Within EAM (force field), Ti3Cu5 (space group P4/mmm, No. 123) (remark: doubtful: it relaxed to a cell whose proportions differ from the given one's by over 8%) is found to have a volume of 14 Å³/atom.

Within PBEsol, CuInSe2 (space group Ima2) (Ima2 order) is found to have a volume of 24 Å³/atom. In experiments on CuInSe2 (I-42d), the volume is 24.29 Å³/atom (diffraction).

CoNi5 (space group P4/mmm, No. 123) (+1.5% biaxial strain in the (001) plane) was studied in PBEsol, where its volume equals 11 Å³/atom.

Within r2SCAN+D3(BJ), Hf3TiS5Se3 (space group P3m1, No. 156) is found to have a volume of 22 Å³/atom.

Within MACE-MPA-0 (machine-learned potential), Ca2YS3 (space group P-3m1) is found to have a volume of 22 Å³/atom.

Within PET-OMAD-S+D3(BJ) (machine-learned potential), C22H17N (space group C2, No. 5) (at 1 GPa) is found to have a volume of 8 Å³/atom. Measurements on C22H17N (C2) at ambient pressure find a volume of 9.67 Å³/atom (133 K, diffraction).

Sc9Pd11 (space group I4/m) (at 4 GPa) was studied in PET-OMat-S (machine-learned potential), where its volume equals 17 Å³/atom.

C6Br6 (space group P21/c, No. 14) (+0.75% biaxial strain in the (100) plane) was studied in HSE06+D3, where its volume equals 23 Å³/atom.

Lu3ScO6 (space group R-3, No. 148) was studied in PBEsol, where its volume equals 13 Å³/atom.

Within PBEsol, YCuSnS3 (space group P21/m, No. 11) (+3% biaxial strain in the (001) plane) is found to have a volume of 21 Å³/atom.

Within PBEsol, CaNiN (space group P4/mmm) (+1.6% uniaxial strain along [001]) is found to have a volume of 15 Å³/atom. In experiments on unstrained CaNiN (P42/mmc), the volume is 14.98 Å³/atom (diffraction).

Within r2SCAN, InGa3PSb3 (space group Amm2) (-3% biaxial strain in the (100) plane) is found to have a volume of 27 Å³/atom.

Within optB86b-vdW, TiGeO4 (space group I-4, No. 82) is found to have a volume of 19 Å³/atom.

Within PET-OMat-S (machine-learned potential), InGa2BP4 (space group P-42m, No. 111) is found to have a volume of 19 Å³/atom.

Ta2IrAl3 (space group P63/mmc) was studied in r2SCAN, where its volume equals 15 Å³/atom.

monoclinic tetrathiafulvalene (C6H4S4) (at 1 GPa) was studied in rVV10, where its volume equals 13 Å³/atom. As measured, C6H4S4 (P21/c) at ambient pressure has a volume of 14.38 Å³/atom (290 K, diffraction).